Calculated properties

formula & symmetry & method & modulus of rigidity [GPa] & E-modulus [GPa] & Poisson's coefficient ν & mass per unit volume [g cm⁻³] & incompressibility K [GPa] & elastic anisotropy (universal index) & observed \\
\hline
Ta$_3$VS$_6$ & P6$_3$22 & r²SCAN & 79.3 & 189 & 0.19 & 7.40 & 100 & 0.10 & - \\
In3O4F & Cc & r²SCAN & 49.9 & 134 & 0.34 & 6.59 & 139 & 0.64 & - \\
TbCuS$_2$ & P2$_1$/c & r²SCAN & 45.9 & 117 & 0.28 & 6.38 & 87.3 & 0.29 & - \\
C4H6FeO6 & P212121 & r2SCAN+U+rVV10 & 14.8 & 39.0 & 0.32 & 2.22 & 35.2 & 0.69 & - \\
Ba$_8$PtO$_2$ & C2/m & r2SCAN+rVV10 & 5.5 & 14.2 & 0.28 & 4.08 & 10.5 & 1.7 & - \\
CrB$_6$H$_{16}$ & P$\bar{1}$ & r2SCAN+rVV10 & 5.2 & 13.6 & 0.30 & 1.19 & 11.2 & 4.5 & - \\
PuC10O2N2H10Cl4 & P-1 & r2SCAN+rVV10 & 5.9 & 16.2 & 0.36 & 2.65 & 16.6 & 7.3 & - \\
Sr5Al2Bi & I4/mcm & r²SCAN & 16.7 & 41.3 & 0.23 & 3.89 & 25.6 & 0.69 & - \\
SrRh$_4$As$_2$ & P4$_2$/mnm & r²SCAN & 64.2 & 170 & 0.32 & 9.19 & 162 & 0.43 & - \\
Au$_2$Be & I4/mmm & r²SCAN & 30.1 & 84.6 & 0.41 & 15.6 & 149 & 0.60 & - \\
Ta$_5$Pd & Cmmm & r²SCAN & 65.1 & 177 & 0.36 & 16.1 & 208 & 0.23 & - \\
intermetallic DyPt2In & P63/mmc & r²SCAN & 40.7 & 111 & 0.37 & 13.8 & 136 & 0.22 & - \\
Cd$_5$Te$_4$Se & P3m1 & r2SCAN+rVV10 & 13.2 & 35.9 & 0.36 & 5.74 & 44.1 & 0.29 & - \\
Nb$_2$Co$_3$Ir$_3$ & Pm & r²SCAN & 128 & 326 & 0.28 & 14.2 & 247 & 0.12 & - \\
Ti3Al & I4/mmm & r²SCAN & 65.9 & 165 & 0.25 & 4.22 & 111 & 1.3 & Ti3Al (P63/mmc): shear modulus = 59 GPa, Poisson's ratio = 0.31 (polycrystal, 298 K), density = 4.2 g/cm³, bulk modulus = 113 GPa; Ti3Al (α2, P63/mmc): Young's modulus = 145 GPa \\
ZrNi$_2$Al$_3$ & P6/mmm & r²SCAN & 100 & 245 & 0.22 & 5.50 & 148 & 0.06 & - \\